Compound	Symmetry	System	Method	Remark	Highest-frequency Γ mode without LO–TO splitting [cm-1]	experiment
zirconium nitride (ZrN)	Fm-3m	in the NbN lattice	MACE-MPA-0 (machine-learned potential)	without LO-TO splitting	517	-
ZrTiSe2Te2	-	two-dimensional crystal, biaxial strain ε∥ = +3%	PET-MAD-S 1.6 (machine-learned potential)	without LO-TO splitting	247	-
SrPbZr2O6	I-42m	biaxial ε∥ = -3%, (001) plane	GGA-PBEsol	without LO-TO splitting	817	-
2H-gallium antimonide	-	-	SevenNet-l3i5 (machine-learned potential)	without LO-TO splitting	176	GaSb (zinc blende, F-43m): highest zone-centre phonon 225.6 cm⁻¹ (Raman scattering)
Co2PtAl2	I4/mmm	-	SevenNet-l3i5 (machine-learned potential)	without LO-TO splitting	341	-
LuInN2	P4/mmm	-	PET-OMAD-S (machine-learned potential)	without LO-TO splitting	493	-
CsCl-type NiMn	-	biaxial ε∥ = +2%, (001) plane	MEAM (force field)	without LO-TO splitting	315	-
K2SbNbO6	Pmm2	-	GGA-PBEsol	without LO-TO splitting	787	-
Mn2PdPtNi4	Pmm2	-	PET-OMat-S (machine-learned potential)	without LO-TO splitting	264	-
W2MoSi6	C222	biaxial ε∥ = +0.8%, (100) plane	MACE-MPA-0 (machine-learned potential)	without LO-TO splitting	414	-
HgZnSSe	P3m1	-	RPBE	without LO-TO splitting	263	-
cubic tungsten trioxide	-	biaxial ε∥ = -1%, (001) plane	PET-OMat-S (machine-learned potential)	without LO-TO splitting	714	-
InGa3NSb3	R3m	-	PET-OMAD-S (machine-learned potential)	without LO-TO splitting	427	-
TaW2Co8Ni	Pmm2	-	MACE-MPA-0 (machine-learned potential)	without LO-TO splitting	257	-
InGaAl2P4	P3m1	-	GGA-PBEsol	without LO-TO splitting	452	-
L12 Pd3Au	Pm-3m	+1% biaxial strain in the (110) plane	GGA-PBE	without LO-TO splitting	188	-